Calculated properties

- Zn2SiTe4 in I-42m, #121: r²SCAN bulk elastic modulus 33 GPa
- FeTi16Sn3O40 in P1, #1: r²SCAN bulk elastic modulus 191 GPa
- LiRh2Si2 in P4/mbm: r²SCAN bulk elastic modulus 180 GPa
- Pd7Se4 in P2_12_12, #18: r²SCAN bulk elastic modulus 120 GPa
- Cu15Cd8TiSn8Te16S16 in P1, #1: r²SCAN+rVV10 bulk elastic modulus 58 GPa
- ZrTi2Ge in Cmcm, #63: r²SCAN+rVV10 bulk elastic modulus 129 GPa
- CuPt-ordered GaAs0.5P0.5: r²SCAN+rVV10 bulk elastic modulus 82 GPa
- Li24Nb7TcO32 in Cm, #8: r²SCAN bulk elastic modulus 104 GPa
- Sr2Al2O5 in Ima2, #46: r²SCAN bulk elastic modulus 140 GPa
- zinc blende GaAs: r²SCAN bulk elastic modulus 72 GPa; vs lab value: bulk modulus 75.5 GPa (zincblende, 300 K)
- HfPtSi in F-43m: r²SCAN bulk elastic modulus 174 GPa
- K2Ag4Se3 in C2/m, #12: r²SCAN bulk elastic modulus 33 GPa
- NiRhSb6 in C2/m, #12: r²SCAN bulk elastic modulus 87 GPa
- RbKCl2 in R-3m: r²SCAN bulk elastic modulus 18 GPa; vs lab value: K0.5Rb0.5Cl (alloy, rock salt, Fm-3m): bulk modulus 16.9 GPa (300 K, adiabatic, from single-crystal constants, resonance)
- DyTh2 in P-3m1, #164: r²SCAN bulk elastic modulus 51 GPa
- Na12Co4(CO3)4(PO4)3(SO4) in Cm, #8: r²SCAN+U bulk elastic modulus 63 GPa
- Ca5SiO4(PO4)2 in P2_12_12_1, #19: r²SCAN bulk elastic modulus 76 GPa
- Y4Ga2N in I4/mmm: PBEsol bulk elastic modulus 78 GPa
- AgZn2AlSe4 in I-42m, #121: r²SCAN+rVV10 bulk elastic modulus 66 GPa
- Th2Al3Si in Pmm2, #25: r²SCAN bulk elastic modulus 96 GPa
- α-SrSiO3 in C2/c: r²SCAN+rVV10 bulk elastic modulus 83 GPa; vs lab value: SrSiO3 (Pm-3m): bulk modulus 211 GPa (diamond-anvil cell P-V data)
- Os3AlSi2 in P4/mmm: r²SCAN bulk elastic modulus 295 GPa
- Fe2Co13 in C2/m, #12: r²SCAN bulk elastic modulus 203 GPa
- HfVGa in Imma, #74: r²SCAN+rVV10 bulk elastic modulus 125 GPa
- ScCo2Ga3 in Cmcm, #63: r²SCAN+rVV10 bulk elastic modulus 119 GPa
- HfRh3B in Pm-3m, #221: PBEsol bulk elastic modulus 247 GPa
- Sr2AlGe3 in Pnma, #62: PBEsol bulk elastic modulus 47 GPa
- half-Heusler LuPtSb: r²SCAN+rVV10 bulk elastic modulus 120 GPa
- Cd2ZnTe3 in Cc, #9: r²SCAN+rVV10 bulk elastic modulus 46 GPa
- MnNiAs in Pnma: r²SCAN bulk elastic modulus 125 GPa
- CdSbP in C2, #5: r²SCAN+rVV10 bulk elastic modulus 41 GPa
- GeSb2Se4 in R3m, #160: r²SCAN+rVV10 bulk elastic modulus 37 GPa